Simulation summary

A neutral O vacancy (V(O)) in CdGeTeO6 [P312] (27-atom supercell) was studied in r2SCAN0, where its theoretical widest gap near the Fermi level equals 3.900 eV and its theoretical gap between filled and empty levels equals 3.900 eV.
Within AM05, Se substituting for W in BaWO4 [C2/c] (1 in 4) is found to have a theoretical widest gap near the Fermi level of 4.712 eV and a theoretical gap between filled and empty levels of 4.712 eV.
Mg-site Ag (Ag(Mg)) in wurtzite-derived Mg2PN3 (1 out of 16) was studied in RS-DDH, where its theoretical widest gap near the Fermi level equals 3.420 eV, its theoretical gap between filled and empty levels equals 1.657 eV, its net spin moment of the cell equals 1 μB and its largest spin moment on one atom equals 0.297 μB. In the lab, undoped Mg2PN3 (Cmc21) shows an optical gap of 5.0 eV (at an unstated temperature, by diffuse reflectance spectroscopy).
Sn-site Tl (Tl(Sn)) in SnRbCl3 [R-3] (12.5% Tl doping) was studied in DD-r2SCANH, where its theoretical widest gap near the Fermi level equals 4.612 eV, its theoretical gap between filled and empty levels equals 0.971 eV, its net spin moment of the cell equals 1 μB and its largest spin moment on one atom equals 0.074 μB.